{"formula": "AuBiNa₂", "sg": "F4̄3m", "xc": "r2SCAN", "calculated energy gap [eV]": 0.00}
{"formula": "CuFeO₄Rb₂", "sg": "I4̄", "xc": "PBE", "calculated energy gap [eV]": 0.00}
{"formula": "As₂FeRbZn", "sg": "I4̄m2", "xc": "r2SCANh", "calculated energy gap [eV]": 0.93}
{"formula": "Mo4O9", "sg": "P3m1", "xc": "r2SCAN+rVV10", "calculated energy gap [eV]": 1.38}
{"formula": "KCaAs", "sg": "P63/mmc", "xc": "r2SCAN", "calculated energy gap [eV]": 1.26}
{"formula": "PH3Cl2", "sg": "R3m", "xc": "r2SCAN+D4", "calculated energy gap [eV]": 4.80}
{"formula": "CsRh₃S₄", "sg": "P6/mmm", "xc": "HSE06", "calculated energy gap [eV]": 0.00}
{"formula": "K3CoF6", "sg": "Fm-3m", "xc": "r2SCAN+U", "calculated energy gap [eV]": 3.95}
{"formula": "silver antimony disulfide (AgSbS₂)", "sg": "Fdd2", "xc": "HSE06", "calculated energy gap [eV]": 1.03, "expt.": "AgSbS2 (miargyrite, monoclinic, Cc): band gap = 1.72 eV (powder, diffuse reflectance spectroscopy)"}
{"formula": "F₅Na₄Tl", "sg": "R3̄m", "xc": "HSE06", "calculated energy gap [eV]": 2.61}
{"formula": "spinel CrGeLiO₄", "sg": "Imma", "xc": "HSE06", "calculated energy gap [eV]": 4.47}
{"formula": "Na₂S₃Th", "sg": "C2/m", "xc": "DD-r2SCANH with spin-orbit coupling", "calculated energy gap [eV]": 4.60}